DFT results

Cd4YAsO4 [P4/mmm, no. 123] by DFT-r2SCAN -> computed VBM–CBM gap 0.26 eV
GaAlInYO6 [R3, no. 146], +1% (0001) biaxial strain, out-of-plane dimension fixed by DFT-PBEsol -> conduction-band effective mass 0.31 mₑ
Sn2Sr3O7 [I4/mmm, no. 139] by DFT-PBEsol -> theoretical density 5.961 g/cm3, average nearest-neighbor distance 2.165 Å, unit-cell parameter a 4.069 Å, c lattice constant 20.60 Å, mean Sn-site bond distance (CN = 6) 2.039 Å
Ti3SiGe4 [P3m1, no. 156] by DFT-PBEsol -> computed VBM–CBM gap 0.00 eV
alpha-potassium hydrogen difluoride, uniaxial strain ∥ [100]: +1.5% by DFT-PBE -> volume 14.3 A^3/atom; vs experiment: unstrained KHF2 (I4/mcm): volume = 13.68 Å³/atom (diffraction)
WNb3O8 [P2/m, no. 10], +2% (001) biaxial strain by DFT-PBE -> DOS near E_F (about ±0.4 eV) 0.492 states/eV per atom, energy relative to the unstrained structure 7.761 meV per atom, direction-averaged in-plane stress σ_ip (positive for tension) 5.090 GPa
ZnSn2MgO4 [Pm, no. 6] by MACE-MPA-0 (machine-learned potential) -> Voigt–Reuss–Hill shear modulus 19.87 GPa, modulus of elasticity (Hill average) 51.87 GPa, Poisson's ratio (Hill) 0.305, polycrystalline longitudinal sound velocity 3.693 km/s, shear sound speed (polycrystalline) 1.954 km/s, Debye temperature from elastic constants 260.2 K
MoWO6 [P21/m, no. 11], +2% (001) biaxial strain by rev-vdW-DF2 -> unit-cell parameter a 3.917 Å, unit cell dimension b 3.813 Å, c lattice constant 13.80 Å, theoretical density 6.058 g/cm3, average nearest-neighbor distance 1.792 Å, minimum distance from O to its nearest neighbors 1.685 Å